Simulation summary

Within PBE, B19 TiAu martensite (110) (7.3 Å film) is found to have an electronic density of states near the Fermi level (within about 0.2 eV) of 1.014 states/eV per atom, a near-E$_F$ spin polarization of 30.25 % and a maximum site-projected spin moment of 0.783 μ_B.
A two-dimensional crystal of Cu$_3$Bi$_2$ (P$\bar{3}$m1, no. 164) (3 layers) was studied in r²SCAN+D3(BJ) (remark: doubtful), where its electronic density of states near the Fermi level (within about 0.2 eV) equals 0.386 states/eV per atom.
Within PBEsol, the (001) surface of galena (PbS) (Fm-3m) (14.8 Å film) is found to have a specific surface energy of 0.3 J m-2.
Within PBE, lacunar spinel GaNb$_4$Se$_8$ (remark: doubtful) is found to have an electronic density of states near the Fermi level (within about 0.4 eV) of 0.491 states/eV per atom.
Measurements on bulk Mn2AlB2 (Cmmm) find a band gap of 0 eV (metallic, no gap). Within PBEsol, manganese aluminium boride MAB phase (100) (Cmmm, no. 65) (5.7 Å film) is found to have a calculated VBM–CBM gap of 0.0 eV.
Within PBE, Si$_2$CGe (110) (Pmc2$_1$, no. 26) (12.0 Å film) is found to have a conduction band minimum below the vacuum level of 4.1 eV.
Within r²SCAN, MgScZr$_6$Si$_8$ (C2, no. 5) is found to have an electronic density of states near the Fermi level (within about 0.4 eV) of 0.390 states/eV per atom.
Within PBE+D3(BJ), a two-dimensional crystal of BiSb$_3$Se$_2$Te$_4$ (Cm, no. 8) (1 layer) is found to have an average nearest-neighbor distance of 2.981 Å, a geometric thickness (center to center of the outermost atoms) of 7.152 Å, a lattice constant a of 4.189 Å and a b lattice parameter of 7.266 Å.
CrSi2-type tantalum digermanide (0001) (11.2 Å film) was studied in PBE, where its electronic density of states near the Fermi level (within about 0.2 eV) equals 0.709 states/eV per atom.
Pt substituting for Ag in HfAgGa2 (P4/mmm) (25% Pt) was studied in PBE, where its lattice constant a equals 4.181 Å, its lattice constant c equals 3.987 Å, its average distance from the impurity site to the 12 nearest atoms equals 2.882 Å and its volume change per atom equals -0.999 %.
Within r²SCAN, In5GaAl4As2Sb8 (C2) is found to have a mean atomic volume of 31 Å3/atom.
A two-dimensional crystal of BiSbTe$_2$Se (R3m, no. 160) (3 layers) was studied in PET-MAD-S 1.6+D3(BJ) (machine-learned potential), where its energy of cleavage equals 0.4 J m-2.
GeAlAsSe (110) (P4/mmm, no. 123) (16.4 Å film) was studied in AM05, where its electronic density of states near the Fermi level (within about 0.2 eV) equals 0.205 states/eV per atom.
Within PBE, W$_2$Mo (010) (Fmmm, no. 69) (11.1 Å film) is found to have an electronic density of states near the Fermi level (within about 0.2 eV) of 0.709 states/eV per atom.
Within SevenNet-0+D3(BJ) (machine-learned potential), InGa$_3$Se$_2$S$_2$ (Pm, no. 6) is found to have a bulk modulus K of 29 GPa.
In$_2$TeSe (R3m, no. 160) was studied in PET-OMAD-S+D3(BJ) (machine-learned potential), where its formation energy equals -0.3 eV/atom.